Simulation summary

Formula  Space group  System  Theory  Remark  Result  experimental value
BiCrO3  R32  -1% uniaxial strain along [0001]  PBE0  -  magnetic moment 0.60 μB/atom  unstrained BiCrO3 (C2/c): saturation moment per atom 0.01 μB (in a saturating field, approximate weak net moment of antiferromagnet, below 120 K)
SbB3N4  Pm, monoclinic  -  rev-vdW-DF2  -  formation energy -0.54 eV/atom  -
HgBe3S4  P3m1  -  SevenNet-0 (machine-learned potential)  -  shear modulus (Hill average) 32.07 GPa; Young's modulus (Hill average) 83.13 GPa; elastic constant C11 103.8 GPa; elastic constant C12 37.25 GPa; elastic constant C13 46.97 GPa; elastic constant C33 155.4 GPa  -
YSc2InP4  I4/mmm, tetragonal  -  GGA-PBEsol  -  elastic constant C33 181.9 GPa; elastic constant C44 39.56 GPa; Poisson's ratio (Hill average) 0.272; longitudinal speed of sound in a polycrystal 6.091 km/s; transverse speed of sound in a polycrystal 3.407 km/s; elastic Debye temperature 416.3 K  -
Ir15Al4  P4/mmm, tetragonal  -  LAK  -  calculated band gap 0.00 eV  -
dicobalt phosphide (Co2P)  Fm-3m, cubic  -  DFT-LDA  -  formation energy -0.69 eV/atom  Co2P (Pnma): formation enthalpy -196 kJ/mol (298 K)
Cu4InGa3O8  P-3m1, trigonal  -  GGA-PBEsol  doubtful  hole mass (harmonic mean over directions) 3.175 m_e  -
B2 PtAl  Pm-3m  -  GGA-PBEsol  -  density of states within about 0.2 eV of the Fermi level 0.329 states/eV per atom; mean Fermi velocity 10.15 10⁵ m/s  -
Ge3Si3N8  Cc, monoclinic  biaxially strained by +1% in the (010) plane  GGA-PBE  -  volume 11.9 Å³/atom  -
high quartz (silicon dioxide)  -  +4.5% biaxial (0001) strain at constant perpendicular cell length  GGA-PBE  -  lowest optical phonon at the zone centre (negative if imaginary) 128.1 cm⁻¹  -
ZrGe3O8  P2/m, monoclinic  -  SevenNet-0 (machine-learned potential)  -  formation energy -2.03 eV/atom  -
Mo2S3Se  -  nanosheet, ε_biax = +2% in plane  SCAN  -  hole mass (harmonic mean over directions) 1.964 m_e; energy relative to the unstrained cell 12.11 meV/atom; mean in-plane stress, positive in tension 3.091 N/m  -
AlBP2  Pm, monoclinic  +1% strain along [001], no Poisson relaxation  PBE0@PBE  -  calculated band gap 1.98 eV  -
fluorite-type PtSn2  Fm-3m, cubic  -  GGA-PBEsol  -  bulk modulus 108 GPa  -
TaMoIn6  P4/mmm  -  GGA-PBE  doubtful  density of states within about 0.2 eV of the Fermi level 0.282 states/eV per atom; spin polarisation near the Fermi level 24.45 %  -
SrLaCuO4  I4mm  -  GGA-PBEsol  -  volume 12.9 Å³/atom  -
ZrSnS4  -  sheet, on the lattice of ZrSnSe4  HSE  -  calculated band gap 1.28 eV  -
corundum-type indium sesquioxide  -  -  PW91  doubtful  hole mass (harmonic mean over directions) 1.679 m_e  -
Pt3Al3BC  Amm2, orthorhombic  -  GGA-PBE  -  calculated band gap 0.00 eV  -
TiMoS2Te2  P-6m2, hexagonal  +1.5% biaxial (0001) strain at constant perpendicular cell length  r2SCAN+rVV10  -  magnetic moment 0.04 μB/atom  -
CoPtPd2Ni4  P4mm, tetragonal  -  PET-OMat-S (machine-learned potential)  without LO-TO splitting  highest zone-center phonon 256 cm-1  -
TaPtSe4  C2/m, monoclinic  -  DFT-LDA  -  density of states within about 0.2 eV of the Fermi level 0.556 states/eV per atom  -
MgCNi3  Pm-3m, cubic  pressurized to 3 GPa  GGA-PBEsol  -  volume 10.6 Å³/atom  -
Co3NiSi8  Cmmm, orthorhombic  -  GGA-PBE  -  volume 12.9 Å³/atom  -
Pb3SnTi2O9  Cmmm, orthorhombic  -  MACE-MPA-0+D3(BJ) (machine-learned potential)  -  volume 12.8 Å³/atom  -
AgSi2  I4/mcm  -  GGA-PBEsol  -  volume 16.5 Å³/atom  -
Lu2O3  P-4m2  -  GGA-PBEsol  -  elastic constant C33 233.1 GPa; elastic constant C44 25.87 GPa; Poisson's ratio (Hill average) 0.328; longitudinal speed of sound in a polycrystal 4.551 km/s; transverse speed of sound in a polycrystal 2.300 km/s; elastic Debye temperature 315.3 K  Lu2O3 (Ia-3): Poisson's ratio 0.287 (293 K); Lu2O3 (Mn2O3 type, Ia-3): longitudinal speed of sound 5.073 km/s (polycrystal, 293 K, 96% dense, resonance), transverse speed of sound 2.772 km/s (polycrystal, 293 K, 96% dense, resonance), Debye temperature 376.1 K (polycrystal, 293 K, from elastic constants, 96% dense)
Sc2GaYN4  Imm2, orthorhombic  -  GGA-PBEsol  doubtful: the gap is so narrow that the bands may be inverted  electron effective mass 0.22 m_e  -
Al  Fm-3m  -  EAM (force field)  -  bulk modulus 79 GPa  bulk modulus 76 GPa (fcc, 298 K, from elastic constants)
hcp copper  -  biaxially strained by -1.2% in the (11-20) plane  PET-OMat-S (machine-learned potential)  -  volume 11.7 Å³/atom  unstrained Cu (Fm-3m): volume 11.83 Å³/atom (diffraction)
Ni4AlAs3  P-6m2, hexagonal  -  GGA-PBEsol  -  lattice constant a 3.607 Å; lattice constant c 9.764 Å; density 7.341 g/cm³; mean distance to the nearest neighbour 2.389 Å  -
Na4Mg2SeS3  Fmm2, orthorhombic  uniaxial [010] strain of +4.5%  GGA-PBEsol  -  calculated band gap 2.42 eV  -